As measured, TiNiGe (NiTiSi type, Pnma) has a density of 7.11 g/cm³ (293 K, X-ray density, X-ray diffraction). When TiNiGe in P6̄2m, no. 189 is calculated with DFT-PBEsol, the density ρ is 7.347 g/cm^3, the mean nearest-neighbor separation is 2.449 Å, the lattice parameter along the a axis is 6.179 Å, the c-axis lattice parameter is 3.674 Å and the Ni-site bond length averaged over the 12 nearest neighbours is 2.667 Å.
When ZrVSe₄ in P2/m, no. 10 is calculated with OFR2, the net magnetization is 0.19 μB/atom.
We ran DFT-HSE06 on CaZnCdSO₆ in R3, no. 146 and found that its median energy of optical transitions is 12.25 eV.
When Nb₂PtPd₃ in Pmm2, no. 25 (-0.75% equibiaxial strain in (100)) is calculated with DFT-PBEsol, the volume per atom is 15.2 Å3/atom.
Experiment gives Ir (Fm-3m) a volume of 14.15 Å³/atom (diffraction). We ran PBEsol+SOC on fcc Ir in Fm-3m and found that its volume per atom is 14.1 Å3/atom.
We ran DFT-PBEsol on cubic Laves phase NbCr₂ (under 1.5 GPa pressure) and found that its calculated electronic band gap is 0.00 eV.
We ran DFT-r2SCAN on Ag₂CdSiTe₄ in Aem2, no. 39 and found that its energy relative to the ordered I4̄2m structure is 73.77 meV per atom.
We ran rev-vdW-DF2 on SiSSe in P222₁, no. 17 and found that its volume per atom is 23.0 Å3/atom.